Calculated properties

When Dy2InGe2 [P4/mbm] is calculated with r²SCAN, the mean atomic volume is 22 Å³/atom. Experiment gives it a volume of 22.20 Å³/atom (120 K, diffraction).
We ran r²SCAN on ZrTa2B6 [P6/mmm, No. 191] and found that its mean atomic volume is 9 Å³/atom.
We ran r²SCAN on LiAlSi7As2 [P-3m1, No. 164] and found that its mean atomic volume is 21 Å³/atom.
When CoCuAl3 [Cmcm, No. 63] is calculated with r²SCAN, the mean atomic volume is 14 Å³/atom.